First-principles data

Compound & Symmetry & Case & expt. & Method & Remark & Result \\
\hline
La2RhAs2 & P63/mmc, no. 194 & - & - & r²SCAN+rVV10 & - & calculated E_gap 0.00 eV \\
Ba2Sn2Sb3 & P-1, no. 2 & - & - & DFT-PBEsol & - & density of states N(E) averaged over approximately E_F ± 0.4 eV 0.369 states/eV per atom \\
Ti2Nb2CN3 (110) surface & P4mm, no. 99 & slab thickness = 6.5 Å & - & N12 & - & work function 2.80 eV \\
MgTeMoO6 & - & Ta incorporated on the Mo sublattice in a sheet, on 1 of 4 sublattice sites & - & DFT-HSE06 & - & ionization potential 8.54 eV \\
BaHBr2 & P2/m, no. 10 & neutral missing Ba atom (16-fold site), 32 atoms per supercell & - & DFT (LDA) & - & largest on-site spin moment 0.000 μ_B \\
Fe4ZnGa (100) surface & C2/m, no. 12 & slab thickness = 3.5 Å & - & HISS & doubtful: it includes the strain energy of another functional's geometry & surface energy σ 1.89 J m⁻² \\
MgZrAuAg & F-43m, no. 216 & neutral Ag antisite on the Mg site, pure-element reservoirs, 32-atom supercell & - & MACE-MPA-0 (machine-learned potential) & - & E_f 0.66 eV \\
La2AuAl7 & P4mm, no. 99 & Si incorporated on the Al sublattice (site 2 of 5), on 1 of 28 sublattice sites & - & DFT-r2SCAN & - & ΔE_sub 0.14 eV \\
Ga2Al3N5 & R3m & neutral N vacancy (site 5 of 5), 40-atom cell & Al0.6Ga0.4N (alloy, wurtzite, P63mc): band gap 4.72 eV (film, 295 K, optical transmission) & DFT-r2SCAN & doubtful: the moment doesn't fit the electron count, so bands are partly filled on this k-mesh & calculated largest energy gap near the Fermi level 2.484 eV; calculated E_LUMO − E_HOMO 0.000 eV \\
L12 MnPt3 & Pm-3m & (311) surface, 3.5 Å film & - & DFT-r2SCAN & - & work function 4.90 eV \\
Hf6ZnSn2 & - & thin film exposing the (10-10) face, around 13 Å in thickness, indices relative to the ordered structure's axes & - & DFT (LDA) & doubtful: the average over energy may be far from the value at the Fermi level itself, and can even change the other way & density of states N(E) averaged over approximately E_F ± 0.2 eV 1.068 states/eV per atom \\
FePt2Ni & - & thin film exposing the (100) face, with a thickness of about 9 Å & - & rev-vdW-DF2 & - & magnetic moment per atom 1.10 Bohr magnetons per atom \\
ZrNb2Al & P4/mmm, no. 123 & neutral native Nb interstitial, 32 atoms per supercell & - & DFT-PBEsol & - & density of states N(E) averaged over approximately E_F ± 0.4 eV 0.800 states/eV per atom \\
InGaAl3As5 & Cm & (010) surface, 8.1 Å film & - & DFT-r2SCAN & - & calculated minimum direct energy gap 1.689 eV \\
BeAgVO4 & I-4, no. 82 & neutral native Be interstitial, pure-element reservoirs, 35-atom supercell & - & DFT-PBEsol & - & E_f -0.10 eV \\
BaAgSi (11-20) surface & P63/mmc, no. 194 & slab thickness = 8.7 Å & - & DFT-HSE06 & doubtful: it includes the strain energy of another functional's geometry & surface energy σ 0.75 J m⁻² \\
CdZn3S3Te & P3m1, no. 156 & Cu incorporated on the Cd sublattice (next to 1 S and 3 Te), on 1 of 6 sublattice sites & - & DFT-r2SCAN & - & ΔE_sub -0.13 eV \\
InGa7As2Sb6 & P1, no. 1 & neutral missing Ga atom (site 1 of 7), pure-element reservoirs, 32-atom supercell & - & PET-MAD-S 1.6 (machine-learned potential) & - & E_f 2.58 eV \\
Cu2ZnSiS4 & Pmn21 & - & band gap 3.04 eV (orthorhombic, wurtzite-derived) & HSE12s & - & calculated largest energy gap near the Fermi level 2.904 eV; calculated E_LUMO − E_HOMO 2.904 eV \\
Cu2ZnGeTe4 & I-4, no. 82 & Cr incorporated on the Cu sublattice (site 2 of 2), on 1 of 8 sublattice sites & - & DFT-r2SCAN & - & lattice parameter a 6.066 Å; c-axis lattice parameter 12.01 Å; mean distance between the dopant and its 4 nearest neighbours 2.704 Å; relative change in volume per atom 1.549 % \\
MnSbS2Cl (010) surface & Pnma, no. 62 & slab thickness = 3.8 Å & - & DFT-r2SCAN & not the ground state & ionization potential 6.02 eV \\
Ti10PtSb5 & I422, no. 97 & neutral missing Ti atom (6-fold site), pure-element reservoirs, 32-atom supercell & - & DFT (LDA) & doubtful: it includes the strain energy of another functional's geometry & E_f 2.05 eV \\
BaLaTe2 (11-20) surface & R-3m, no. 166 & slab thickness = 9.3 Å & - & DFT-PBEsol & - & surface energy σ 0.66 J m⁻² \\
Sr4PbO5 & I4 & neutral Pb vacancy, 40-atom cell & - & DFT-HSE06 & - & calculated largest energy gap near the Fermi level 2.138 eV; calculated E_LUMO − E_HOMO 2.138 eV \\
Rb2PdSe2 & Immm, no. 71 & - & - & r²SCAN+SOC & - & V/N 29.6 Å³/atom \\
LaAu2In2 (100) surface & I4/mmm, no. 139 & slab thickness = 4.4 Å & - & DFT-PBEsol & - & work function 4.28 eV \\
InGa4AlP6 & Pmm2, no. 25 & Si incorporated on the Ga sublattice (site 2 of 4), on 1 of 8 sublattice sites & - & BLYP+D3 & doubtful: it includes the strain energy of another functional's geometry & ΔE_sub 1.40 eV \\
K3NiO2 & P42/mnm, no. 136 & - & - & PBEsol+DMFT & - & largest lasting magnetic moment of any d shell in the paramagnetic regime 1.035 μ_B; largest instantaneous d-shell magnetic moment 1.190 μ_B \\
Al2SbP & P-4m2 & - & - & PBEsol+D3(BJ) & - & bulk modulus 72 GPa \\
CaMgGe & P4/nmm, no. 129 & P incorporated on the Ge sublattice, on 1 of 8 sublattice sites & - & DFT-PBEsol & doubtful: the moment doesn't fit the electron count, so bands are partly filled on this k-mesh & total spin magnetic moment of the cell 0.625 μ_B; largest on-site spin moment 0.038 μ_B \\
SrTiO3 & R3m & - & SrTiO3 (perovskite, cubic, Pm-3m): bulk modulus 174.1 GPa (298 K, adiabatic, from single-crystal elastic constants, ultrasonic pulse) & DFT-r2SCAN & - & bulk modulus 153 GPa \\
Rb2NbO3F & - & thin film exposing the (100) face, about 10 Å thick, with potassium in place of the outermost rubidium & - & DFT-r2SCAN & - & ionization potential 4.13 eV \\